Simulation summary

1. orthorhombic Y-Ni-Cu compound Y4Ni3Cu in #25: r²SCAN compression modulus 78 GPa
2. hexagonal yttrium iridium antimonide Y6IrSb2 in #189: r²SCAN+rVV10 plasma frequency 1.92 eV, Fermi velocity vF (rms) 3.00 ×10⁵ m/s, electrical resistivity times electron MFP 42.7 ×10⁻¹⁶ Ω m², minimum unscreened plasma frequency 1.44 eV, ħω_p (max) 2.63 eV, ρλ product along the best axis 24.9 ×10⁻¹⁶ Ω m²
3. orthorhombic SrCeO2I in #63: r²SCAN+U valence band edge splitting ΔEv between spin channels 2.88 eV, spin splitting between the conduction band edges 0.03 eV
4. hexagonal calcium aluminum nitride Ca3AlN3 in #176: r²SCAN shifted to the HSE06 gap calculated absorption threshold measured from the band-gap energy 0.43 eV, photon energy at which the direct absorption coefficient reaches 10 μm⁻¹ 2.92 eV, direct contribution to the absorption coefficient at 589 nm 0.00 per μm, ideal solar conversion efficiency of a 0.5 micron thick PV cell without phonon-assisted absorption 14.4 %
5. tetragonal SrTiO3: r²SCAN electron band mass 0.71 mₑ [expt.: electron mass 1.5 m_e (single crystal, quantum oscillations)]
6. LiScCoSb in F-43m: r²SCAN VB1–VB2 splitting 0.24 eV
7. tetragonal bismuth indium tin telluride BiInSn2Te4 in #119: r²SCAN+rVV10 bandwidth of hyperbolic dispersion 0.00 eV, average interband contribution to Im(ε) in the 800–2500 nm range 59
8. cubic Sc-Hf-Co-Rh compound ScHfCoRh in #216: r²SCAN interband contribution to ε2 at 3 eV 12, interband contribution to ε2 at 5 eV 14